DFT results

PBEsol run on Au3CsSe2 [No. 164] finished: hole eff. mass (directional harmonic avg.) = 0.408 m_0, G_VRH = 6.24 GPa, Young's modulus E in the Hill approximation = 16.16 GPa, C11 = 27.63 GPa, C12 = 11.06 GPa
SCAN run on cubic InP [No. 216], -1.5% [111] uniaxial strain finished: energy relative to the unstrained structure = 2.616 meV/atom, uniaxial stress (tension positive) = -1.939 GPa
PET-OMAD-S (machine-learned potential) run on wurtzite CdS [P63mc] finished: mean atomic volume = 24.8 A^3/atom [measured: volume = 25.12 Å³/atom (diffraction)]
PBEsol run on ordered Cd0.5Mg0.5S [No. 156] finished: Debye temperature derived from elastic moduli = 256.7 K
PBEsol on HSE06 bands + SOC run on rhombohedral Al4C3 [R-3m], +1.6% uniaxial strain along [0001] finished: electron mobility (directional average, 300 K) = 304.3 cm2/V·s, electron mobility μe in the loading direction at T = 300 K = 209.2 cm2/V·s, average μe perpendicular to the stress direction at T = 300 K = 351.8 cm2/V·s, hole mobility μh at 300 K (averaged over directions) = 23.66 cm2/V·s, hole mobility parallel to the applied stress at 300 K = 10.49 cm2/V·s, average μh normal to the stress axis at 300 K = 30.24 cm2/V·s
PBEsol run on L21 AlCu2Zr finished: electron-phonon coupling parameter = 0.385, electronic MFP λe (T = 300 K) = 6.833 nm
PET-OMAD-S (machine-learned potential) run on ordered CaTe0.25S0.75 [No. 221] finished: speed of sound (shear waves, polycrystal) = 3.279 km/s, Debye temperature derived from elastic moduli = 371.2 K
HSE06@PBE run on Ca2Ge [Fm-3m] finished: calculated E_gap = 1.09 eV
PBEsol run on N2SiTi [No. 166] finished: density of states N(E) averaged over approximately EF ± 0.2 eV = 0.156 states/eV per atom, avg. Fermi velocity vF = 4.004 10⁵ m/s, G_VRH = 249.2 GPa, Young's modulus E in the Hill approximation = 580.5 GPa, C11 = 650.8 GPa, C12 = 137.6 GPa
HSE06@PBE run on AlB2P2As [I-4m2] finished: calculated E_gap = 1.27 eV
PBE run on As3GaIn2 [No. 119] finished: mean atomic volume = 27.7 A^3/atom
r²SCAN run on LiN2P [No. 122], uniaxial [100] strain of +2%, laterally clamped finished: energy relative to the unstrained structure = 3.093 meV/atom, uniaxial stress (tension positive) = 5.588 GPa
r²SCAN run on C2GeW [No. 156], with the lattice vectors of WSiC2 finished: basal-plane ρλ = 17.22 10⁻¹⁶ Ω m², ρ0 × λ (∥ c) = 19.46 10⁻¹⁶ Ω m²
PBE run on cubic AlP, +2% [111] uniaxial strain finished: calculated E_gap = 1.53 eV [measured: unstrained AlP (F-43m): band gap = 2.45 eV (300 K, indirect)]
PBE0@PBE run on otavite (CdCO3) [R-3c], at 6 GPa finished: calculated minimum direct band gap = 6.542 eV
GLLB-SC run on B3 OZn, at 15 gigapascals finished: electron effective mass = 0.24 m_0 [measured: OZn (P63mc) at ambient pressure: electron mass = 0.27 m_e (mean value)]